With HSE06+D3(BJ), we obtain for ordered Hf₀.₂₅Zr₀.₇₅S₀.₇₅Se₁.₂₅ (space group Cm) a calculated width of the largest electronic gap close to EF of 1.130 eV and a calculated gap between the highest occupied and lowest unoccupied levels of 1.130 eV.
With DD-r2SCANH, we obtain for delafossite copper indium oxide a calculated width of the largest electronic gap close to EF of 2.339 eV and a calculated gap between the highest occupied and lowest unoccupied levels of 2.339 eV.
With HSE06, we obtain for substitutional Re on the Mn site in MnK₂Cl₄Br₂ (space group I4/mmm) (1 out of 4) (remark: doubtful) a calculated width of the largest electronic gap close to EF of 1.063 eV.
With GW (G₀W₀@r2SCAN), we obtain for FeLa₂LiO₆ (space group R3̄) (remark: not the ground state) a calculated width of the largest electronic gap close to EF of 2.483 eV and a calculated gap between the highest occupied and lowest unoccupied levels of 2.483 eV.
With r2SCAN+D3(BJ)+SOC, we obtain for substitutional Y on the La site in orthorhombic perovskite lanthanum gallate (with 25% yttrium) a calculated width of the largest electronic gap close to EF of 4.539 eV and a calculated gap between the highest occupied and lowest unoccupied levels of 4.539 eV. In experiments on undoped LaGaO3 (orthorhombic perovskite, Pnma), the band gap is 4.4 eV.
With HSE06, we obtain for substitutional As on the N site (site 1 of 3) in AlGa₂N₃ (space group P4̄m2) (1 out of 24) a calculated width of the largest electronic gap close to EF of 2.128 eV and a calculated gap between the highest occupied and lowest unoccupied levels of 2.128 eV. As measured, AlGa2N3 (alloy, P63mc) has a band gap of 4.09 eV (film, photoluminescence peak).
With GW (G₀W₀@r2SCAN), we obtain for TlSbP₂S₆ (space group P2₁) a calculated width of the largest electronic gap close to EF of 3.162 eV and a calculated gap between the highest occupied and lowest unoccupied levels of 3.162 eV. Experimentally, it has a band gap of 2.34 eV (powder, diffuse reflectance).
Calculations on substitutional P on the Sb site in Sr₃BSbO₃ (space group P6₃/mmc) (1 out of 6) with PBEsol yield a calculated width of the largest electronic gap close to EF of 2.230 eV and a calculated gap between the highest occupied and lowest unoccupied levels of 2.230 eV.
With HSE06, we obtain for a neutral O interstitial in CsMnO6At (space group P312) (27-atom cell) (remark: doubtful) a calculated width of the largest electronic gap close to EF of 2.077 eV.
With HSE06, we obtain for a neutral Sc-on-La antisite in LaScO₃ (lanthanum scandate) (space group P2₁/m) (calculated in a cell of 30 atoms) a calculated width of the largest electronic gap close to EF of 5.233 eV and a calculated gap between the highest occupied and lowest unoccupied levels of 5.233 eV. In experiments on undoped LaScO3 (Pnma), the band gap is 6.0 eV (onset of optical conductivity).
Calculations on a neutral P vacancy defect (site 2 of 4) in ordered In₀.₂Al₀.₈P₀.₈As₀.₂ (space group Imm2) (calculated in a cell of 30 atoms) with HSE06 yield a calculated width of the largest electronic gap close to EF of 0.790 eV.
With HSE06, we obtain for Sb substituting for Zn (next to 1 Se and 3 Te) in Zn2SeTe (space group P3m1) (1 in 18) a calculated width of the largest electronic gap close to EF of 1.174 eV and a calculated gap between the highest occupied and lowest unoccupied levels of 0.000 eV. Measurements on undoped ZnSe0.5Te0.5 (alloy, F-43m) find a band gap of 2.12 eV.
With HSE06, we obtain for a neutral P vacancy defect (site 2 of 2) in ordered In₀.₅Ga₀.₅P₀.₇₅As₀.₂₅ (space group Amm2) (calculated in a cell of 32 atoms) a calculated width of the largest electronic gap close to EF of 0.532 eV, a calculated gap between the highest occupied and lowest unoccupied levels of 0.066 eV, a net μ_spin per cell of 1 μ_B and a maximum site-projected spin moment of 0.106 μ_B.
With r2SCAN, we obtain for Na substituting for Ba in BaZrO3 (space group I4/mcm) (12.5% Na) (remark: doubtful) a calculated width of the largest electronic gap close to EF of 3.837 eV and a calculated gap between the highest occupied and lowest unoccupied levels of 0.000 eV. Experimentally, undoped BaZrO3 (cubic perovskite, Pm-3m) has a band gap of 4.74 eV (UV-visible transmittance).
Calculations on substitutional Ta on the Ti site in TiCaGeO₅ (space group C2/c) (1 out of 4) with SOGGA11 yield a calculated width of the largest electronic gap close to EF of 3.476 eV and a calculated gap between the highest occupied and lowest unoccupied levels of 0.000 eV.
Calculations on substitutional Bi on the Sn site in SnGa₂CdO₆ (space group C2/c) (1 out of 4) with HSE06 (remark: doubtful) yield a calculated width of the largest electronic gap close to EF of 1.132 eV.